According to r²SCAN+U, MnOF2 (P6/mmm) has a calculated band gap of 0.0 eV. According to HSE06, wurtzite-derived Mg$_2$SbN$_3$ (Cmc2$_1$) has a calculated band gap of 2.8 eV. In experiments on Tl3TaS4 (I-43m), the band gap is 2.7 eV (optical absorption edge). At the HSE06 with spin-orbit coupling level, Tl$_3$TaS$_4$ (P$\bar{4}$3m) shows a calculated band gap of 3.7 eV. At the r²SCAN+rVV10 level, K$_2$Zn$_3$(SeO$_3$)$_4$ (C2/c) shows a calculated band gap of 4.6 eV. According to HSE06, BeSbO2F (P21) has a calculated band gap of 5.1 eV. At the r²SCAN level, potassium hypophosphite (C2/c) shows a calculated band gap of 5.7 eV. According to r²SCAN, ScRh$_3$B (P6$_3$/mmc) has a calculated band gap of 0.0 eV. According to HSE06, RbHgI3 (P-1) has a calculated band gap of 3.2 eV.